First-principles data

Mg2Zn3O5 (R3m) (+2.4% biaxial strain in the (0001) plane) was studied in PET-OMat-S (machine-learned potential), where its strain-induced change in total energy equals 10.28 meV atom⁻¹ and its half-trace of the in-plane stress tensor (compression negative) equals 5.461 GPa.
Within PBEsol, an ultrathin sheet of Ni1 O4 Pt1 (both in-plane lattice constants changed by +1%) is found to have a mean nearest-neighbor separation of 1.916 Å, a thickness excluding van der Waals radii of 1.876 Å, a minimum first-shell coordination distance d_min of O of 1.885 Å and a maximum first-shell bond length around oxygen of 2.010 Å.
Ag1 F4 Na1 Ni1 (#107) was studied in PBEsol, where its cell volume per atom equals 13.0 Å^3/atom.
Bi4SSeTe4 (C2/m) (at 4 GPa) was studied in PBE+D3(BJ), where its cell volume per atom equals 28.7 Å^3/atom.
Al1 As1 Ga1 P1 (#160) (under biaxial strain of +0.5% in the (11-20) plane) was studied in LDA, where its cell volume per atom equals 21.2 Å^3/atom.
Co4 Fe5 Pd1 (#123) was studied in PBEsol, where its calculated density equals 9.034 g cm⁻³, its mean nearest-neighbor separation equals 2.438 Å, its unit cell dimension a equals 2.750 Å, its unit-cell parameter c equals 15.11 Å and its average distance from the Pd site to its 12 nearest neighbors equals 2.682 Å.
Within MS2, Fe1 Mn3 P4 (#6) is found to have a DOS within ~0.2 eV of EF of 0.382 states/eV per atom, a spin polarisation near the Fermi level of -44.71 % and a largest local magnetic moment (spin contribution) of 1.827 μB.
BN (boron nitride) (#194) (under biaxial strain of -0.5% in the (0001) plane) was studied in rVV10, where its frequency of the lowest Γ-point optical mode (negative values denote imaginary frequencies) equals 36.31 1/cm.
Ag1 Ba2 In1 O4 (#123) was studied in SevenNet-0 (machine-learned potential), where its E_form equals -1.86 eV per atom.
Within r²SCAN+rVV10, CdI2 (cadmium diiodide) (#166) is found to have a computed band-gap energy of 2.69 eV. Measurements on CdI2 (phase not stated) find a band gap of 3.5 eV.
Ge1 H2 Mg2 O5 (#44) was studied in PBEsol, where its cell volume per atom equals 12.3 Å^3/atom.
Bi1 Fe2 O6 Ti1 (#146) was studied in PBEsol, where its DOS within ~0.2 eV of EF equals 0.778 states/eV per atom, its spin polarisation near the Fermi level equals 17.93 % and its largest local magnetic moment (spin contribution) equals 3.540 μB.
Within revPBE, a sheet of WSSe (remark: doubtful) is found to have a CBM depth below vacuum of 3.32 eV.
Ca1 Ga1 (#63) was studied in rSCAN, where its DOS within ~0.2 eV of EF equals 0.459 states/eV per atom.
Re1 S1 Se1 (#186) was studied in rSCAN, where its DOS within ~0.2 eV of EF equals 0.702 states/eV per atom.
alpha-lithium aluminium oxide was studied in HSE06@PBE, where its computed direct band gap equals 8.042 eV.
O9 Pb3 Sn1 Ti2 (#25) was studied in PBE, where its effective mass of electrons equals 0.79 mₑ.
Ba1 Ge2 O6 Pb1 (#123) was studied in HSE03, where its computed band-gap energy equals 0.53 eV.
Within r2SCAN, Co3 K4 O5 (#2) is found to have a largest local magnetic moment (spin contribution) of 2.520 μB.
HgCr2S4 (mercury thiochromite) (#227) (uniaxial strain ∥ [110]: -1%) was studied in PBEsol, where its cell volume per atom equals 18.7 Å^3/atom.
rock salt cadmium monosulfide (#225) (geometry optimized from Pmmn) was studied in r2SCAN (remark: doubtful: it includes the strain energy of another functional's geometry), where its energy difference ΔE with respect to the zincblende phase equals 84.45 meV atom⁻¹.
Within PET-OMAD-S (machine-learned potential), Al1 La1 N4 Sc2 (#10) (remark: without LO-TO splitting) is found to have an ω_max(Γ) of 658 1/cm.
wurtzite gallium mononitride (#186) was studied in GFN1-xTB (tight binding) (remark: without LO-TO splitting), where its ω_max(Γ) equals 461 1/cm. In the lab, GaN (P63mc) shows a highest zone-centre phonon of 692 cm⁻¹ (300 K, inelastic x-ray scattering).
Ga1 O3 Y1 (#156) was studied in mBJ, where its effective mass of electrons equals 0.42 mₑ.